Simulation summary

ScInN₂ in R3̄m, rhombohedral, substitutional zirconium impurity at the indium site, biaxially strained by +1.6% in the (0001) plane ({111} in cubic notation), substituted fraction 1/7 by WC (remark: doubtful) => net spin moment of the cell 0.001 μB, largest spin moment on one atom 0.000 μB
fluorite-type Al₂Cu, (110)-oriented surface, 10.1 Å thick layer by LDA (remark: doubtful: it includes the strain energy of another functional's geometry) => surface energy 1.50 J/m2
AlIn₂N₃ in Cmc2₁, orthorhombic by HSE06+D3(BJ) => computed band gap 2.08 eV
WSiC2 in P3m1, neutral Si vacancy (site 1 of 2), 32-atom cell, from the pure elements by GGA-PBEsol => defect formation energy 6.01 eV
β-gallia in C2/m, monoclinic by GLLB-SC => computed band gap 4.55 eV; vs lab value: band gap 4.7 eV (beta (monoclinic), XPS O 1s energy loss)
PtSn₄ in Ccce, orthorhombic by GGA-PBE => density of states within about 0.2 eV of the Fermi level 0.339 states/eV per atom
HfTa₂Nb₂C₅ in Cm, monoclinic, substitutional boron impurity at the carbon site (next to 3 Nb and 3 Ta), 1/15 substitution by r²SCAN => lattice constant a 5.527 Å, lattice constant b 3.191 Å, lattice constant c 13.14 Å, mean distance from the doped site to its 6 nearest neighbours 2.268 Å, change in volume per atom 0.542 %
cubic strontium titanium oxide, neutral titanium-on-strontium antisite defect, 40-atom supercell, referenced to the pure elements by MACE-MPA-0+D3(BJ) (machine-learned potential) => defect formation energy 4.75 eV